Calculated properties

[DFT-HSE06] rhombohedral LaAlO₃ (R3̄c, rhombohedral), under +2.25% shear between [11̄00] and [112̄0]: calculated smallest direct gap = 5.119 eV; vs experiment: unstrained LaAlO3 (rhombohedral perovskite, R-3c): band gap = 5.5 eV (single crystal, 300 K, VUV optical absorption)